{"formula": "Al₈Cu₄HNb", "sg": "I4mm", "case": "no spin", "xc": "r2SCAN meta-GGA", "atomic volume [Å^3/atom]": 13.3}
{"formula": "N₂STh₂", "sg": "P-3m1", "xc": "r2SCAN meta-GGA", "atomic volume [Å^3/atom]": 19.4}
{"formula": "rock-salt RbH", "sg": "Fm-3m", "xc": "r²SCAN+rVV10", "atomic volume [Å^3/atom]": 26.3, "measured": "volume 27.50 Å³/atom (diffraction)"}
{"formula": "Ir5SiSb2", "sg": "I4/mcm", "xc": "r2SCAN meta-GGA", "atomic volume [Å^3/atom]": 16.3}
{"formula": "Ca₃O₆Y₂", "sg": "C2/m", "xc": "r2SCAN meta-GGA", "atomic volume [Å^3/atom]": 14.9}
{"formula": "Cs2BeSiO4", "sg": "F-43m", "xc": "r2SCAN meta-GGA", "atomic volume [Å^3/atom]": 14.5}
{"formula": "NdNi₂Tb₂", "sg": "C2/m", "xc": "r2SCAN meta-GGA", "atomic volume [Å^3/atom]": 23.2}
{"formula": "ZrAu3", "sg": "Pmmn", "xc": "r2SCAN meta-GGA", "atomic volume [Å^3/atom]": 18.3}
{"formula": "Cs5C8", "sg": "R-3m", "xc": "r²SCAN+rVV10", "atomic volume [Å^3/atom]": 40.5}
{"formula": "Cs₂O₄W", "sg": "Pnma", "xc": "r2SCAN meta-GGA", "atomic volume [Å^3/atom]": 23.5}
{"formula": "Ac2PtAs", "sg": "R-3m", "xc": "r2SCAN meta-GGA", "atomic volume [Å^3/atom]": 31.6}
{"formula": "SrRhGe", "sg": "Pnma", "xc": "r2SCAN meta-GGA", "atomic volume [Å^3/atom]": 24.7}